LaRu2FeO6 (R3), -1.2% biaxial strain in the (0001) plane
functional: PBEsol
remark: doubtful
volume: 11.2 Å³ per atom

orthorhombic Nb7 W5 (Cmmm)
functional: r2SCAN
density: 12.77 g/cm³
mean distance to the nearest neighbour: 2.787 Å
lattice constant a: 6.492 Å
lattice constant b: 19.49 Å
lattice constant c: 3.225 Å
mean distance from the Nb site to its first shell of neighbours: 2.984 Å

tetragonal Ca2 Se2 Te1 (I4/mmm)
functional: HSE06
formation energy: -1.54 eV per atom

Pb2CdBr6 (P-31m), -1% uniaxial strain along [11-20]
functional: HSE06
calculated band gap: 3.63 eV

Ru3Rh3Al2 (Pmmm)
functional: HSE06
volume: 13.5 Å³ per atom

MgTaRuCu (P4/nmm)
functional: PBEsol
volume: 15.4 Å³ per atom

monoclinic Cd1 Pb4 S2 Te3 (Cm)
functional: r2SCAN
hole mass (harmonic mean over directions): 0.254 m_e

monoclinic Cl4 H2 Sn2 (P21/c), P = 1.5 GPa
functional: LDA
calculated smallest direct gap: 3.201 eV

orthorhombic Mg3 Ni6 Ta1 V2 (Cmmm)
functional: r2SCAN
volume: 13.0 Å³ per atom

4H-SiC (P63mc), +3.6% shear strain between [1-100] and [0001]
functional: LDA
electron effective mass: 0.35 electron masses
lab value: unstrained SiC (4H, P63mc): electron mass = 0.4 m_e (per valley with 3 valleys, used for Richardson constant on (0001))

triclinic Ga2 Mg1 Se3 Te1 (P1), P1-type order, 42% pairs of dissimilar atoms
functional: SCAN0
remark: doubtful: it includes the strain energy of another functional's geometry
energy relative to the P1 order with 50% unlike pairs: 3.782 meV/atom

L21 FeCo2Ga, P = 4.5 GPa
functional: PBEsol
magnetic moment: 1.25 μB per atom
lab value: FeCo2Ga (Fm-3m) at ambient pressure: saturation moment per atom = 1.26 μB